Simulation summary

Compound & Space group & Case & measured & Theory & Average volume per atom [Å^3/atom] \\
\hline
Hf-Pd-Au compound Hf₂PdAu₃ & P4mm & - & - & HISS & 17.9 \\
Zr₆C₂B & P3̄1m & - & - & r2SCAN+SOC & 17.9 \\
MgZr2Rh & P4mm & at 4.5 GPa & - & MS0 & 18.7 \\
barium zinc silver silicide (BaZn₂AgSi) & I4mm & - & - & HSE06 & 22.2 \\
Rb₂HOBr & P2₁/m & +0.5% uniaxial strain along [001] & - & r2SCAN & 26.5 \\
Ba₂NF & R3̄m & - & - & r2SCAN & 22.9 \\
Li₂InAlSe₃S & Cm & - & - & r2SCAN+D3(BJ)-ATM & 23.2 \\
SrIrRhS6 & P312 & - & - & LDA & 19.4 \\
rubidium sodium zinc sulfide (RbNaZnS₂) & C2/c & - & - & PBEsol & 25.0 \\
As₄Se₅ & P2₁/m & - & - & rVV10 & 28.2 \\
HfMo₂Si₂C₅ & P3m1 & - & - & LDA & 11.9 \\
lithium titanium oxide (Li₂TiO₃) & Cmmm & - & Li2TiO3 (C2/c): volume 8.86 Å³/atom (diffraction) & SevenNet-0 (machine-learned potential) & 9.5 \\
tetragonal KNbO₃ & - & - & volume 12.98 Å³/atom (diffraction) & SevenNet-l3i5 (machine-learned potential) & 13.7 \\
Ni-Au-Zn-Cu compound Ni₆Au₃ZnCu₂ & C2/m & - & - & PET-OMat-S (machine-learned potential) & 12.9 \\
AsS₂ & C2/m & - & - & HSE06+D3(BJ) & 19.3 \\
β-SrCN₂ & R3̄m & at 6 GPa & SrCN2 (R-3m) at ambient pressure: volume 17.12 Å³/atom (293 K, diffraction) & rev-vdW-DF2 & 16.0 \\
In₄AlAs₂Sb₃ & Imm2 & - & - & SOGGA & 30.5 \\
Zr-Au-Al compound ZrAuAl & P6₃/mmc & -3% uniaxial strain along [11-20] & - & PET-OMAD-S (machine-learned potential) & 17.8 \\
gallium oxide (Ga₂O₃) & R3m & - & Ga2O3 (C2/m): volume 10.44 Å³/atom (273 K, diffraction) & r2SCAN & 10.3 \\
SrMgPdGe2 & I-4m2 & - & - & TM & 20.3 \\
defect chalcopyrite ZnGa2Se4 & I-4 & - & - & LDA & 22.7 \\
Au-Pd-In compound Au₃Pd₂In & P6̄m2 & - & - & r2SCAN & 17.3 \\
Zn-Hf-Pt-Pd compound ZnHfPtPd & F4̄3m & - & - & SevenNet-l3i5 (machine-learned potential) & 16.5 \\
white tin (Sn) & - & +1% biaxial strain in the (110) plane & unstrained Sn (I41/amd): volume 27.06 Å³/atom (298 K, diffraction) & GFN1-xTB (tight binding) & 22.5 \\